Calculated properties

tetragonal Ir2Ni4Al2C in P4/mmm, tetragonal, cell parameters taken from Ir2Ni4In2C by r2SCAN meta-GGA => D(E) averaged from about 0.2 eV below to about 0.2 eV above E_F 0.357 states/eV per atom
B3N2P in Fmm2, at 2 GPa by rev-vdW-DF2 => R(589 nm) 34.83 %, n(589 nm) 3.872, 589 nm extinction coefficient 0.172, n(193 nm) 1.744, 193 nm extinction coefficient 0.784
tetragonal Li2SrCrO4 in I-42m, tetragonal by OFR2 => heat of formation -2.3 eV per atom
wurtz-kesterite Ag2ZnSiS4, under uniaxial strain of +1% in the [001] direction by r2SCAN meta-GGA => calculated bandgap energy 2.2 eV [experimental value: unstrained Ag2ZnSiS4 (monoclinic, Pc): band gap 3.28 eV (direct)]
FeGaO4 in I41md, -0.8% biaxial strain in the (001) plane by r2SCAN meta-GGA => atomic volume 9 Å³/atom
Sn2Ge5Se3Te4 in Cm by vdW-DF-cx (remark: doubtful: it includes the strain energy of another functional's geometry) => heat of formation -0.2 eV per atom
CdI2-type silicon(IV) sulfide by HSE06+D3 => calculated bandgap energy 2.3 eV
cubic MnPtRuSn in F-43m, cubic, at 4 GPa by DFT (PBEsol) => D(E) averaged from about 0.2 eV below to about 0.2 eV above E_F 0.639 states/eV per atom, ⟨v_F⟩ 3.355 10⁵ m/s, near-E_F spin polarization -11.70 %, largest local spin magnetic moment μ_spin 3.677 μ_B
tetragonal K2CdSiTe4 in I-42m, tetragonal, biaxially strained by +2% in the (110) plane by r2SCAN meta-GGA => energy relative to the unstrained structure 3.719 meV atom⁻¹, average of the two in-plane principal stresses (tension taken as positive) 0.858 GPa
orthorhombic PbSnS2 in Amm2, orthorhombic, biaxially strained by -1% in the (001) plane by r²SCAN+rVV10 (remark: doubtful) => m_h* (harmonic average over directions) 0.208 mₑ
monoclinic Sr2NbN3 in C2/c, monoclinic, biaxially strained by +2% in the (001) plane by HSE06 hybrid DFT => maximum distance from Sr to its first-shell neighbors 2.826 Å, relative change in the (001) interplanar spacing -1.181 %
beta-vanadia in P21/m, monoclinic, under uniaxial strain of +2% in the [010] direction by r²SCAN+D3(BJ) => calculated E_g^dir 1.995 eV [experimental value: unstrained V2O5 (Pmmn): smallest direct gap 2.3 eV (powder, diffuse reflectance)]